First-principles data

[GGA-PBEsol] hexagonal Ag3Au [No. 194]: phonon resistivity ρ_ph perpendicular to c at T = 300 K = 3.018 uOhm cm, phonon contribution to the c-axis resistivity at 300 K = 2.547 uOhm cm, dimensionless electron–phonon coupling λ_el-ph = 0.167, mean free path of electrons at 300 K = 35.44 nm
[r²SCAN] hexagonal CuNi2Ru [No. 187]: phonon resistivity ρ_ph perpendicular to c at T = 300 K = 10.04 uOhm cm, phonon contribution to the c-axis resistivity at 300 K = 9.348 uOhm cm, dimensionless electron–phonon coupling λ_el-ph = 0.298, mean free path of electrons at 300 K = 7.416 nm
[GGA-PBEsol] tetragonal AlWTi [No. 107] (remark: doubtful): phonon resistivity ρ_ph perpendicular to c at T = 300 K = 67.46 uOhm cm, phonon contribution to the c-axis resistivity at 300 K = 202.7 uOhm cm, dimensionless electron–phonon coupling λ_el-ph = 0.931, mean free path of electrons at 300 K = 1.439 nm
[r²SCAN] tetragonal ZnAuAl2Ba [No. 107]: phonon resistivity ρ_ph perpendicular to c at T = 300 K = 36.83 uOhm cm, phonon contribution to the c-axis resistivity at 300 K = 58.20 uOhm cm, dimensionless electron–phonon coupling λ_el-ph = 0.903, mean free path of electrons at 300 K = 4.015 nm
[r²SCAN] tetragonal Sn2NiCaGe [No. 107]: phonon resistivity ρ_ph perpendicular to c at T = 300 K = 24.90 uOhm cm, phonon contribution to the c-axis resistivity at 300 K = 26.46 uOhm cm, dimensionless electron–phonon coupling λ_el-ph = 0.340, mean free path of electrons at 300 K = 9.332 nm
[r²SCAN] tetragonal SrPt2GeAl [No. 119]: phonon resistivity ρ_ph perpendicular to c at T = 300 K = 13.87 uOhm cm, phonon contribution to the c-axis resistivity at 300 K = 51.59 uOhm cm, dimensionless electron–phonon coupling λ_el-ph = 0.497, mean free path of electrons at 300 K = 7.065 nm
[r²SCAN] rhombohedral Mo3NbHf [No. 160], using the TaNbMo3 cell parameters: phonon resistivity ρ_ph perpendicular to c at T = 300 K = 10.21 uOhm cm, phonon contribution to the c-axis resistivity at 300 K = 12.53 uOhm cm, dimensionless electron–phonon coupling λ_el-ph = 0.361, mean free path of electrons at 300 K = 8.997 nm
[r²SCAN] tetragonal Pt2RhTa3 [No. 123]: phonon resistivity ρ_ph perpendicular to c at T = 300 K = 15.44 uOhm cm, phonon contribution to the c-axis resistivity at 300 K = 21.46 uOhm cm, dimensionless electron–phonon coupling λ_el-ph = 0.564, mean free path of electrons at 300 K = 6.269 nm
[GGA-PBEsol] LaAg5 [P6/mmm]: phonon resistivity ρ_ph perpendicular to c at T = 300 K = 35.09 uOhm cm, phonon contribution to the c-axis resistivity at 300 K = 12.43 uOhm cm, dimensionless electron–phonon coupling λ_el-ph = 0.387, mean free path of electrons at 300 K = 7.243 nm
[GGA-PBEsol] tetragonal Al2Ru4WTi [No. 123] (remark: doubtful): phonon resistivity ρ_ph perpendicular to c at T = 300 K = 26.23 uOhm cm, phonon contribution to the c-axis resistivity at 300 K = 23.33 uOhm cm, dimensionless electron–phonon coupling λ_el-ph = 0.095, mean free path of electrons at 300 K = 26.20 nm
[GGA-PBEsol] tetragonal Al7AuBa2 [No. 115] (remark: doubtful): phonon resistivity ρ_ph perpendicular to c at T = 300 K = 31.66 uOhm cm
[r²SCAN] hexagonal AlZnMo4C2 [No. 187]: phonon resistivity ρ_ph perpendicular to c at T = 300 K = 13.85 uOhm cm, phonon contribution to the c-axis resistivity at 300 K = 65.51 uOhm cm, dimensionless electron–phonon coupling λ_el-ph = 0.373, mean free path of electrons at 300 K = 6.768 nm
[r²SCAN] Y2Lu2O [P4/mmm]: phonon resistivity ρ_ph perpendicular to c at T = 300 K = 80.77 uOhm cm, phonon contribution to the c-axis resistivity at 300 K = 82.10 uOhm cm, dimensionless electron–phonon coupling λ_el-ph = 0.755, mean free path of electrons at 300 K = 1.915 nm
[GGA-PBEsol] tetragonal Rh3Pt [No. 123]: phonon resistivity ρ_ph perpendicular to c at T = 300 K = 5.882 uOhm cm, phonon contribution to the c-axis resistivity at 300 K = 7.030 uOhm cm, dimensionless electron–phonon coupling λ_el-ph = 0.357, mean free path of electrons at 300 K = 7.302 nm
[r²SCAN] AlB2-type zirconium diboride [No. 191]: phonon resistivity ρ_ph perpendicular to c at T = 300 K = 4.862 uOhm cm, phonon contribution to the c-axis resistivity at 300 K = 5.921 uOhm cm, dimensionless electron–phonon coupling λ_el-ph = 0.126, mean free path of electrons at 300 K = 46.86 nm; vs measured: resistivity = 9.2 μΩ cm (hexagonal)
[GGA-PBEsol] Heusler SnPd2Sc [No. 225], +1% uniaxial deformation along [001]: phonon resistivity ρ_ph perpendicular to c at T = 300 K = 53.35 uOhm cm, phonon contribution to the c-axis resistivity at 300 K = 51.33 uOhm cm, dimensionless electron–phonon coupling λ_el-ph = 0.761, mean free path of electrons at 300 K = 3.329 nm; vs measured: unstrained SnPd2Sc (Fm-3m): electron–phonon coupling constant = 0.52 (polycrystal, by McMillan's formula, inverted McMillan formula from Tc and the Debye temperature); unstrained SnPd2Sc (Fm-3m): resistivity = 86.38 μΩ cm (polycrystal, 300 K, ac van der Pauw four-probe)